Computed values

With r2SCAN, at 300 K with vibrations, we obtain for Ga$_{7}$Fe$_{16}$Sc$_{6}$Si (No. 225) a r2SCAN volume at room temperature including vibrational effects of 14.91 Å³/atom.
With r2SCAN, at 300 K with vibrations, we obtain for ZnCo2O4 (P2/m) a r2SCAN volume at room temperature including vibrational effects of 9.60 Å³/atom.
With r2SCAN, at 300 K with vibrations, we obtain for wurtzite zinc oxide a r2SCAN volume at room temperature including vibrational effects of 11.91 Å³/atom. As measured, ZnO (P63mc) has a volume of 11.80 Å³/atom (diffraction).
Calculations on AlB2-type manganese diboride with r2SCAN, at 300 K with vibrations yield a r2SCAN volume at room temperature including vibrational effects of 7.99 Å³/atom. In the lab, it shows a volume of 7.92 Å³/atom (diffraction).
Calculations on Al$_{2}$NiMn (No. 51) with r2SCAN, at 300 K with vibrations yield a r2SCAN volume at room temperature including vibrational effects of 12.95 Å³/atom.
Calculations on VCsN$_{2}$ (No. 227) with r2SCAN, at 300 K with vibrations yield a r2SCAN volume at room temperature including vibrational effects of 18.09 Å³/atom.
Calculations on Pr3Tm (Pm-3m) with r2SCAN, at 300 K with vibrations yield a r2SCAN volume at room temperature including vibrational effects of 35.06 Å³/atom.
With r2SCAN, at 300 K with vibrations, we obtain for Ni$_{2}$TiHf$_{3}$ (No. 227) a r2SCAN volume at room temperature including vibrational effects of 17.15 Å³/atom.
Calculations on Bi$_{4}$Au$_{3}$Lu$_{3}$ (No. 220) with r2SCAN, at 300 K with vibrations yield a r2SCAN volume at room temperature including vibrational effects of 25.43 Å³/atom.
Calculations on Sn$_{2}$Cu$_{4}$Sr (No. 140) with r2SCAN, at 300 K with vibrations yield a r2SCAN volume at room temperature including vibrational effects of 18.81 Å³/atom.
Calculations on zinc-blende magnesium oxide with r2SCAN, at 300 K with vibrations yield a r2SCAN volume at room temperature including vibrational effects of 12.02 Å³/atom. In the lab, MgO (Fm-3m) shows a volume of 9.44 Å³/atom (diffraction).
Calculations on Zr$_{3}$GeO$_{8}$ (No. 121) with r2SCAN, at 300 K with vibrations yield a r2SCAN volume at room temperature including vibrational effects of 11.10 Å³/atom. When Zr3GeO8 (I-42m) is measured, the volume is 10.91 Å³/atom (diffraction).
Calculations on GeSi$_{2}$ (No. 166) with r2SCAN, at 300 K with vibrations yield a r2SCAN volume at room temperature including vibrational effects of 21.02 Å³/atom.
With r2SCAN, at 300 K with vibrations, we obtain for Al$_{31}$BeAs$_{32}$ (No. 215) a r2SCAN volume at room temperature including vibrational effects of 22.86 Å³/atom.
With r2SCAN, at 300 K with vibrations, we obtain for AlSbO4 (Cmmm) a r2SCAN volume at room temperature including vibrational effects of 10.29 Å³/atom.
With r2SCAN+rVV10, at 300 K with vibrations, we obtain for CuAu-ordered InAlAs2 (P-4m2) a r2SCAN volume at room temperature including vibrational effects of 25.37 Å³/atom.